formula, space group, method, remark, result, experimental value
ordered Mg0.75Cd0.25Se, P-43m, Boltzmann equation in r²SCAN, -, "highest-to-lowest directional ratio of lattice thermal conductivity κl at room temperature obtained by solving the BTE with r2SCAN force constants 1.00; lowest directional κL at room temperature (r2SCAN, phonon BTE) 9.35 W/m·K; mean phonon Γ/ω (r2SCAN, 300 K) 0.8 %; isotropic average of the lattice thermal conductivity tensor at room temperature (Boltzmann transport, r2SCAN meta-GGA) 9.35 W/m·K", -
La2SnO, P4/nmm, Boltzmann equation in r²SCAN, "without scattering by electrons; metallic, and in good metals electrons carry most of the heat; the lattice part leaves out scattering by electrons, so may be too high", "highest-to-lowest directional ratio of lattice thermal conductivity κl at room temperature obtained by solving the BTE with r2SCAN force constants 2.46; lowest directional κL at room temperature (r2SCAN, phonon BTE) 3.27 W/m·K; average lattice thermal conductivity at room temperature (r2SCAN) 6.47 W/m·K", -
mayenite electride (Ca6Al7O16), -, Boltzmann equation in r²SCAN, "without scattering by electrons; metallic, and in good metals electrons carry most of the heat; the lattice part leaves out scattering by electrons, so may be too high", "highest-to-lowest directional ratio of lattice thermal conductivity κl at room temperature obtained by solving the BTE with r2SCAN force constants 1.00; lowest directional κL at room temperature (r2SCAN, phonon BTE) 4.48 W/m·K; average lattice thermal conductivity at room temperature (r2SCAN) 4.48 W/m·K", -
Pr2C2Te, C2/c, Boltzmann equation in r²SCAN, "without scattering by electrons; metallic, and in good metals electrons carry most of the heat; the lattice part leaves out scattering by electrons, so may be too high", "highest-to-lowest directional ratio of lattice thermal conductivity κl at room temperature obtained by solving the BTE with r2SCAN force constants 1.72; lowest directional κL at room temperature (r2SCAN, phonon BTE) 2.02 W/m·K; isotropic average of the lattice thermal conductivity tensor at room temperature (Boltzmann transport, r2SCAN meta-GGA) 2.60 W/m·K", -
half-Heusler ScPtBi, -, Boltzmann equation in r²SCAN, without scattering by electrons, "highest-to-lowest directional ratio of lattice thermal conductivity κl at room temperature obtained by solving the BTE with r2SCAN force constants 1.00; lowest directional κL at room temperature (r2SCAN, phonon BTE) 12.02 W/m·K; average lattice thermal conductivity at room temperature (r2SCAN) 12.0 W/m·K", -
AlSb (aluminum antimonide), -, Boltzmann equation in r²SCAN+rVV10, -, "highest-to-lowest directional ratio of lattice thermal conductivity κl at room temperature obtained by solving the BTE with r2SCAN force constants 1.00; lowest directional κL at room temperature (r2SCAN, phonon BTE) 56.30 W/m·K; r2SCAN+vdW average phonon linewidth-to-frequency ratio at room temperature 0.2 %; isotropic average of the lattice thermal conductivity tensor at room temperature (Boltzmann transport, r2SCAN meta-GGA) 56.30 W/m·K", thermal conductivity 56 W/(m K) (300 K)
AgCuCdSiTe4, I-4, Boltzmann equation in r²SCAN+rVV10, -, "highest-to-lowest directional ratio of lattice thermal conductivity κl at room temperature obtained by solving the BTE with r2SCAN force constants 1.20; lowest directional κL at room temperature (r2SCAN, phonon BTE) 1.75 W/m·K; r2SCAN+vdW average phonon linewidth-to-frequency ratio at room temperature 3.0 %; isotropic average of the lattice thermal conductivity tensor at room temperature (Boltzmann transport, r2SCAN meta-GGA) 1.98 W/m·K", -
Ga5As3Te3, Pmm2, Boltzmann equation in r²SCAN+rVV10, without scattering by electrons, "highest-to-lowest directional ratio of lattice thermal conductivity κl at room temperature obtained by solving the BTE with r2SCAN force constants 2.33; lowest directional κL at room temperature (r2SCAN, phonon BTE) 4.52 W/m·K; average lattice thermal conductivity at room temperature (r2SCAN+rVV10) 6.71 W/m·K", -
Cu6ZnFe2Si3S12, I-4, Boltzmann equation in r²SCAN, without scattering by spins, "highest-to-lowest directional ratio of lattice thermal conductivity κl at room temperature obtained by solving the BTE with r2SCAN force constants 1.03; lowest directional κL at room temperature (r2SCAN, phonon BTE) 5.67 W/m·K; average lattice thermal conductivity at room temperature (r2SCAN) 5.72 W/m·K", -
skutterudite CeRu4As12, -, Boltzmann equation in r²SCAN, "without scattering by electrons or spins; metallic, and in good metals electrons carry most of the heat; the lattice part leaves out scattering by electrons, so may be too high", "highest-to-lowest directional ratio of lattice thermal conductivity κl at room temperature obtained by solving the BTE with r2SCAN force constants 1.00; lowest directional κL at room temperature (r2SCAN, phonon BTE) 6.58 W/m·K; average lattice thermal conductivity at room temperature (r2SCAN) 6.58 W/m·K", -
Sc4Ga2O, I4/mmm, Boltzmann equation in r²SCAN, "without scattering by electrons; metallic, and in good metals electrons carry most of the heat; the lattice part leaves out scattering by electrons, so may be too high", "highest-to-lowest directional ratio of lattice thermal conductivity κl at room temperature obtained by solving the BTE with r2SCAN force constants 2.93; lowest directional κL at room temperature (r2SCAN, phonon BTE) 2.85 W/m·K; isotropic average of the lattice thermal conductivity tensor at room temperature (Boltzmann transport, r2SCAN meta-GGA) 6.53 W/m·K; r²SCAN κl,avg at room temperature and grain size d = 20 nm 3.14 W/m·K", -
Mg6SeS5, C2/m, Boltzmann equation in r²SCAN, -, "highest-to-lowest directional ratio of lattice thermal conductivity κl at room temperature obtained by solving the BTE with r2SCAN force constants 1.10; lowest directional κL at room temperature (r2SCAN, phonon BTE) 6.06 W/m·K; r2SCAN Boltzmann-equation mean phonon linewidth relative to frequency at room temperature 1.74 %; isotropic average of the lattice thermal conductivity tensor at room temperature (Boltzmann transport, r2SCAN meta-GGA) 6.27 W/m·K; r²SCAN κl,avg at room temperature and grain size d = 20 nm 2.83 W/m·K", -